Calculated properties

[MACE-MPA-0+D3(BJ) (machine-learned potential)] cubic Ag2O in Pn-3m, +1.6% biaxial strain in the (001) plane (remark: without LO-TO splitting): highest zone-center phonon frequency = 523 cm⁻¹ [experimental value: unstrained Ag2O (Pn-3m): highest zone-centre phonon 540 cm⁻¹ (powder, 300 K, far-infrared absorption)]
[DFT-LDA] ScSb₃SeTe₅ in Pm, no. 6: calculated band gap = 0.32 eV
[PW91] CoI2, sheet: density of states within about 0.2 eV of the Fermi level = 0.818 states/eV per atom, spin polarisation near the Fermi level = 99.91 %, largest spin moment on one atom = 0.898 μB
[DFT (PBEsol)] NaZnHBr2 in Pmmm, at 15 GPa: volume = 15.4 Å³ per atom